Calculations on C11b AlCr₂ with HISS yield a density of states within about 0.4 eV of the Fermi level of 0.404 states/eV per atom. With DFT-r2SCAN, we obtain for FeGaMnNi (space group F4̄3m, cubic) a volume of 12 Å³/atom. With GW (G0W0 from HSE06), we obtain for P substituting for O in CaSnO3 (space group R-3) (1 in 24) a calculated widest gap near the Fermi level of 2.636 eV and a calculated gap between filled and empty levels of 2.636 eV. As measured, undoped CaSnO3 (R-3) has a band gap of 4.4 eV (powder, optical absorption). Calculations on BaCrF₆In (space group P3m1, trigonal) with DFT-r2SCAN yield a lattice constant a of 5.756 Å and a lattice constant c of 4.661 Å.